PET-MAD-S 1.6 (machine-learned potential) predicts that the point defect Mo_Ta^{×} (site 2 of 2) in Ta2TiMoS8 [Pmm2] (24 atoms per supercell, pure elements as reference) (remark: doubtful: it includes the strain energy of another functional's geometry) has a ΔE_f of 0.51 eV.

SevenNet-0 (machine-learned potential) predicts that a (010)-oriented surface of brookite titanium(IV) oxide (d_slab = 9.2 Å) has a surface formation energy of 0.75 J/m². In experiments on TiO2 (brookite, Pbca), the mean surface energy is 1 J/m² (calorimetry).

r2SCAN+rVV10 gives the point defect V_Sb^{×} in GeBiSbSe4 [R3m] (28 atoms per supercell, pure elements as reference) (remark: doubtful: it includes the strain energy of another functional's geometry) a ΔE_f of 1.43 eV.

DFT-PBEsol predicts that Mg2Cd4Se3Te3 [P3m1] has a unit-cell parameter a of 4.419 Å and a length of lattice vector c of 21.61 Å.

DFT-PBEsol gives a (100)-oriented surface of zirconium(IV) oxide [P4_2/nmc] (d_slab = 9.0 Å) a surface formation energy of 1.51 J/m². When ZrO2 (tetragonal, P42/nmc) is measured, the mean surface energy is 0.9 J/m² (nanostructure, surface enthalpy, nanocrystalline samples, area from XRD crystallite size, oxide melt solution calorimetry).

DFT-PBEsol predicts that LaPt5 [P6/mmm] has a density of electronic states g(E) within roughly 0.4 eV on either side of the Fermi level of 0.642 states/eV per atom.

DFT-PBE gives the point defect Zn_Ga in Pt6GaBi [P4/mmm] (1 out of 4) a substitution energy of 0.12 eV.

r2SCAN+D3(BJ) gives AgCu2Sn [P-6m2] a density of electronic states g(E) within roughly 0.2 eV on either side of the Fermi level of 0.396 states/eV per atom and a Fermi velocity averaged over the Fermi surface of 9.891 10⁵ m/s.

PBE+D3(BJ) gives the point defect V_Ti^{×} in titanium trisulphide [P2_1/m] ((001)-oriented, in-plane biaxial strain of -1%, supercell size 32 atoms) a mean radial shift ⟨Δr⟩ of the defect's first neighbours (negative if inward) of -0.017 Å and a maximum host-atom displacement of 0.230 Å.

rev-vdW-DF2 predicts that HfNb3Al2C2 [P3m1] has a density of electronic states g(E) within roughly 0.4 eV on either side of the Fermi level of 0.344 states/eV per atom.

DFT-PBE gives pyrite-type magnesium ditelluride an average volume per atom of 29.9 Å3/atom. Measurements on it find a volume of 28.89 Å³/atom (diffraction).

r2SCAN+rVV10 gives a nanosheet of 3R-molybdenum(IV) selenide (4-layer-thick film) a calculated minimum direct energy gap of 1.398 eV. In experiments on bulk MoSe2 (P63/mmc), the smallest direct gap is 1.57 eV (300 K, A exciton transition energy, exciton binding not added).

DFT-PBE gives LiNiO2 [I41/amd] a unit-cell parameter a of 4.005 Å and a length of lattice vector c of 8.346 Å.

DFT-PBEsol gives a (100)-oriented surface of SnPbSeTe [P4/nmm] (d_slab = 8.8 Å) a calculated band gap E_g of 0.46 eV.

DFT-PBEsol gives a (11-20)-oriented surface of In2AlAs3 [P3m1] (d_slab = 6.3 Å) a ⟨d_NN⟩ of 2.537 Å, a vertical distance between the film's topmost and bottommost nuclei of 4.856 Å and a shortest interatomic contact of 2.429 Å.

DFT-PBE gives β-cobalt metal a density of electronic states g(E) within roughly 0.2 eV on either side of the Fermi level of 1.143 states/eV per atom, a Fermi velocity averaged over the Fermi surface of 3.768 10⁵ m/s, a spin polarization near the Fermi level of -74.30 % and a largest single-site spin moment (m_max) of 1.619 μB. In the lab, Co (cubic close-packed (fcc), nanocrystalline, Fm-3m) shows an ordered moment of 1.8 μB (film, 21.6 nm, for Co, 300 K, SQUID magnetometry).

DFT (r2SCAN) predicts that a (010)-oriented surface of yttrium orthoniobate [P2/c] (d_slab = 10.8 Å) has a VBM depth below vacuum of 7.35 eV.

HSE06@PBE predicts that the (11-20) surface of GaAlO3 [R3c] (4.9 Å film) has a calculated band gap E_g of 3.70 eV. Experimentally, GaAlO3 (alloy, R-3c) has a band gap of 6.45 eV (film, XPS energy-loss onset).

rigid-ion Morse (force field) predicts that ordered Sn0.25Ge0.25Si0.5O2 [C2] has a shear modulus (VRH average) of 22.32 GPa, a polycrystalline Young's modulus (Hill) of 26.81 GPa and a maximum zone-centre vibrational frequency of the computational cell of 1068 cm-1.

DFT-PBE predicts that Cd3Al2SnO8 [Cm] has a mean bond length at the Al site for 5-fold coordination of 1.921 Å.

optB86b-vdW gives a (110)-oriented surface of aluminium antimonide [F-43m] (d_slab = 8.7 Å) (remark: doubtful: it includes the strain energy of another functional's geometry) a surface formation energy of 0.71 J/m².

DFT-PBEsol gives a (11-20)-oriented surface of elemental sulfur [Pm-3m] (d_slab = 16.0 Å) an electron work function of 5.10 eV. Measurements on S (Fddd) find a work function of 5.4 eV.

DFT (r2SCAN) predicts that the point defect F_O (site 2 of 3) in beta-lithium orthophosphate (1 out of 16) has a net μ_spin per cell of 1 μB and a largest single-site spin moment (m_max) of 0.292 μB.

DFT-PBEsol gives a (001)-oriented surface of FeCo3 [C2/c] (d_slab = 8.1 Å) a magnetic moment of 1.85 Bohr magnetons per atom.

PBE+D3(BJ) gives SeS2 [C2] (remark: doubtful) an electron band mass of 0.35 mₑ.

DFT (r2SCAN) gives the point defect V_O^{×} (site 5 of 7) in Pb4Ti2Sb2O13 [Imm2] (42 atoms per supercell, pure elements as reference) (remark: doubtful: it includes the strain energy of another functional's geometry) a ΔE_f of 3.42 eV.

DFT-PBEsol gives the point defect Zn_Al (next to 4 As) in ordered Ga0.5Al0.5Sb0.25As0.75 [C2] (1 out of 12) a unit-cell parameter a of 8.195 Å, a lattice parameter b of 11.60 Å, a length of lattice vector c of 4.066 Å, an average bond length at the dopant site (4 nearest neighbors) of 2.475 Å and a lattice volume change on a per-atom basis of -0.308 %.

PBE+D3(BJ) gives a nanosheet of tungsten sulfide selenide [C2/m] (2-layer-thick film) an EA of 3.76 eV.

HSE06@PBE gives disilicon dinitride oxide [Cmc2_1] a calculated minimum direct energy gap of 6.397 eV.

PET-MAD-S 1.6 (machine-learned potential) gives TiRuGe [P4/nmm] an average volume per atom of 16.1 Å3/atom.

DFT-PBEsol predicts that a slab model of the (100) surface of ordered Zr0.5Ti0.5Si (thickness: approx. 7 Å, indexing: ordered cell, substitution: Co for outermost Ti) has a ⟨d_NN⟩ of 2.442 Å, a thickness excluding van der Waals radii of 5.727 Å and a substituent–host nearest-neighbor distance in the film of 2.247 Å.

DFT-PBE gives PdNiGeSi [Pmn2_1] a density of electronic states g(E) within roughly 0.2 eV on either side of the Fermi level of 0.276 states/eV per atom.